Simulation summary

formula, space group, system, method, volume [Å³ per atom], observed
tetragonal Li₆WN₄, "P4₂/nmc, no. 137", -, r²SCAN, 9.8, -
Tl2SeO3, P-3, -, r²SCAN+rVV10, 20.0, -
triclinic YAuCl₆, "P1, no. 1", nonmagnetic calculation, r²SCAN+D4, 26.1, -
wurtzite InSb, "P6₃mc, no. 186", -, HSE06+D3, 33.4, InSb (F-43m): volume = 33.98 Å³/atom (diffraction)
tetragonal BiSb, "P4/mmm, no. 123", -, vdW-DF-cx, 31.4, -
orthorhombic TaMoS₄, "Pmm2, no. 25", -, r²SCAN, 21.6, -
trigonal Ho₂CF₂, "P-3m1, no. 164", -, r²SCAN, 14.3, -
orthorhombic GeIBr, "Pmmn, no. 59", -, rev-vdW-DF2, 32.9, -
trigonal NaLaHgI₆, "P3, no. 143", -, PBE, 47.6, -
monoclinic In₃Si₂H₂S₃, "P2₁/m, no. 11", -, r²SCAN+rVV10, 22.6, -
Sr5Hg7Ti12O36, Imm2, -, r²SCAN, 11.7, -
monoclinic Cd₂P₃Cl, "C2/c, no. 15", -, r²SCAN+rVV10, 22.2, Cd2P3Cl (Cc): volume = 22.13 Å³/atom (diffraction)
trigonal MoO₃, "P31c, no. 159", -, r²SCAN, 15.2, MoO3 (Pnma): volume = 12.69 Å³/atom (diffraction)
LiGe2As3, Cc, -, HSE06, 22.9, -
monoclinic Cs₃GaWO₆, "P2, no. 3", -, r²SCAN, 21.9, -
tetragonal Lu₂SnO₂, "I4/mmm, no. 139", -, r²SCAN+rVV10, 18.7, -
tetragonal CuGaCl₄, "P-42c, no. 112", -, r²SCAN+rVV10, 23.6, "volume = 24.90 Å³/atom (288 K, diffraction)"
potarite (PdHg), "P4/mmm, no. 123", -, r²SCAN, 17.5, volume = 16.95 Å³/atom (diffraction)
Tl2WO4, C2/m, -, r²SCAN, 19.8, -
cubic TlTe, "Fm-3m, no. 225", -, r²SCAN, 32.6, TlTe (I4/mcm): volume = 32.37 Å³/atom (diffraction)
tetragonal Li₉Pb₇, "P4/mmm, no. 123", -, r²SCAN, 21.5, -
hexagonal Hg₄Nb₃S₆, "P-62m, no. 189", -, r²SCAN, 20.6, -
tetragonal ScBe₂B₂C, "I4/mmm, no. 139", nonmagnetic calculation, r²SCAN, 9.4, -
Cs2HfTe3, C2/m, -, r²SCAN+rVV10, 47.6, -
tetragonal PrSmO₂Te, "P4/nmm, no. 129", -, r²SCAN, 21.2, -
trigonal KInW₂O₈, "P-3m1, no. 164", -, r²SCAN, 17.8, KInW2O8 (P-3c1): volume = 17.56 Å³/atom (diffraction)
orthorhombic Cu₂Si₃P₅, "Imm2, no. 44", -, r²SCAN, 17.7, -
rock-salt RbF, Fm-3m, -, r²SCAN+rVV10, 21.8, volume = 22.43 Å³/atom (diffraction)
PdGaAl, Pnma, -, PBEsol, 17.0, -
monoclinic (HF)₂(NOF₃), "Pm, no. 6", -, optB86b-vdW, 11.9, -
orthorhombic YRu₂SiC, "Cmcm, no. 63", -, PBEsol, 14.7, -
TiAuGa, P63/mmc, -, r²SCAN+rVV10, 16.2, -